Calculated properties

At the PET-OMAD-S (machine-learned potential) level, ordered Mg0.5Zn0.5Se in P3m1 shows a V/N of 24.2 Å³/atom. Measurements on unstrained GeTe (Fm-3m) find a volume of 26.81 Å³/atom (diffraction). At the GGA-PBEsol level, α-GeTe in R3m (+1.5% biaxial strain in the (0001) plane) shows a V/N of 26.6 Å³/atom. Experimentally, Au (Fm-3m) at ambient pressure has a volume of 16.96 Å³/atom (diffraction). At the r2SCAN meta-GGA level, fcc Au (at 3 GPa) shows a V/N of 17.5 Å³/atom. At the GGA-PBE level, layered LiRhO2 in R-3m shows a V/N of 9.8 Å³/atom. According to GGA-PBEsol, NbW in P4/nmm (2 + 2 superlattice) has a V/N of 16.5 Å³/atom. Experimentally, unstrained SiC (F-43m) has a volume of 10.35 Å³/atom (diffraction). According to GFN1-xTB (tight binding), β-SiC (+1.2% uniaxial strain along [110]) has a V/N of 11.3 Å³/atom. When NaCl (Fm-3m) is measured, the volume is 22.43 Å³/atom (298 K, diffraction). At the GGA-PBE level, rock-salt NaCl in Fm-3m shows a V/N of 22.9 Å³/atom. In experiments on CaO (Fm-3m) at ambient pressure, the volume is 13.97 Å³/atom (293 K, diffraction). At the r2SCAN meta-GGA level, rock-salt CaO in Fm-3m (at 20 GPa) shows a V/N of 12.2 Å³/atom. In experiments on C1 N1 Na1 O1 (R3m), the volume is 13.93 Å³/atom (diffraction). At the GGA-PBEsol level, C1 N1 Na1 O1 in R3m shows a V/N of 14.3 Å³/atom. At the PET-OMAD-S (machine-learned potential) level, In3 N4 Zr1 in Pm-3m shows a V/N of 12.6 Å³/atom. As measured, unstrained ZrO2 (P42/nmc) has a volume of 11.16 Å³/atom (diffraction). At the rigid-ion Morse (force field) level, t-ZrO2 (+3% uniaxial strain along [110]) (remark: doubtful) shows a V/N of 11.2 Å³/atom. Experimentally, CaAl2 (Fd-3m) has a volume of 21.49 Å³/atom (diffraction). According to LAK, cubic Laves phase CaAl2 has a V/N of 21.1 Å³/atom. At the MACE-MPA-0 (machine-learned potential) level, Al1 Ru4 Ti3 in Im-3m shows a V/N of 14.3 Å³/atom. At the MACE-MPA-0 (machine-learned potential) level, ordered Sn0.5Si0.5O2 in Cmmm shows a V/N of 10.2 Å³/atom. Experimentally, Mo1 P1 (P-6m2) at ambient pressure has a volume of 14.35 Å³/atom (diffraction). At the GGA-PBEsol level, Mo1 P1 in P-6m2 (at 6 GPa) shows a V/N of 13.8 Å³/atom. As measured, MgS (Fm-3m) has a volume of 17.61 Å³/atom (diffraction). According to GGA-PBEsol, rock-salt MgS in Fm-3m has a V/N of 17.4 Å³/atom. Experiment gives YNi2 (Fd-3m) a volume of 15.36 Å³/atom (diffraction). At the DFT-LDA level, MgCu2-type YNi2 shows a V/N of 14.2 Å³/atom. According to GGA-PBEsol, B1 N1 O4 in I-4 has a V/N of 8.0 Å³/atom. In experiments on unstrained YC2 (I4/mmm), the volume is 13.95 Å³/atom (diffraction). According to PET-OMat-S (machine-learned potential), tetragonal YC2 in I4/mmm (-3% uniaxial strain along [001]) has a V/N of 13.6 Å³/atom. At the GGA-PBE level, C1 Hf2 N1 in P4/mmm shows a V/N of 11.9 Å³/atom. Experiment gives unstrained GaP (F-43m) a volume of 20.24 Å³/atom (diffraction). At the PBE+rVV10L level, zinc-blende GaP in F-43m (+0.75% biaxial strain in the (001) plane) shows a V/N of 20.8 Å³/atom. In the lab, TaB2 (P6/mmm) shows a volume of 8.90 Å³/atom (diffraction). According to GGA-PBEsol, AlB2-type TaB2 has a V/N of 9.1 Å³/atom. In experiments on Bi1 Sr2 (I4/mmm), the volume is 36.98 Å³/atom (diffraction). At the SevenNet-0 (machine-learned potential) level, Bi1 Sr2 in I4/mmm shows a V/N of 40.3 Å³/atom. Measurements on Ti (P63/mmc) find a volume of 17.66 Å³/atom (diffraction). At the r2SCAN meta-GGA level, alpha-Ti in P63/mmc shows a V/N of 17.3 Å³/atom. Experiment gives LiZnP (F-43m) at ambient pressure a volume of 16.08 Å³/atom (diffraction). At the GGA-PBEsol level, Nowotny–Juza LiZnP (at 6 GPa) shows a V/N of 14.2 Å³/atom. At the GGA-PBE level, ordered Sn0.5Ge0.5O2 in I41md shows a V/N of 11.2 Å³/atom. When unstrained HfPtSi (Pnma) is measured, the volume is 15.91 Å³/atom (diffraction). At the PET-OMat-S (machine-learned potential) level, HfPtSi in F-43m (-1.2% biaxial strain in the (001) plane) shows a V/N of 18.6 Å³/atom. According to PET-OMat-S (machine-learned potential), C1 N1 Nb2 in P4/mmm has a V/N of 11.2 Å³/atom. When LiO (P63/mmc) at ambient pressure is measured, the volume is 8.37 Å³/atom (diffraction). According to GGA-PBE, hexagonal LiO in P63/mmc (at 3 GPa) has a V/N of 8.0 Å³/atom. According to DFT-LDA, Pb2Si in Fm-3m has a V/N of 27.5 Å³/atom. At the MS2 level, zinc-blende AlP in F-43m shows a V/N of 20.5 Å³/atom. In the lab, Ba2N (R-3m) at ambient pressure shows a volume of 35.03 Å³/atom (293 K, diffraction). At the r2SCAN meta-GGA level, Ba2N in R-3m (at 1 GPa) shows a V/N of 34.0 Å³/atom.